First-principles data

We ran r²SCAN+U on CrPaF6 (space group I4/mmm) and found that its volume per atom is 19.8 Å3/atom.
When P4O9 (space group R-3c) is calculated with r²SCAN+rVV10, the volume per atom is 12.3 Å3/atom.
When triclinic AtS₄V (space group P-1) is calculated with r²SCAN+rVV10, the volume per atom is 26.1 Å3/atom.
When monoclinic HoLaNa₂Te₄ (space group P2/m) is calculated with r²SCAN+rVV10, the volume per atom is 32.4 Å3/atom.
When monoclinic Ge₄Pt₂Sr₃ (space group C2/m) is calculated with r2SCAN meta-GGA, the volume per atom is 23.8 Å3/atom.
When RbLuZnO3 (space group Cmcm) is calculated with r2SCAN meta-GGA, the volume per atom is 16.5 Å3/atom.
When Rb2U3TaO12 (space group C2/m) is calculated with r²SCAN+U, the volume per atom is 18.4 Å3/atom.
When monoclinic C₄H₇KO₆ (space group Cc) is calculated with r²SCAN+rVV10, the volume per atom is 9.6 Å3/atom. In the lab, C4H7KO6 (Cc) shows a volume of 9.98 Å³/atom (291 K, diffraction).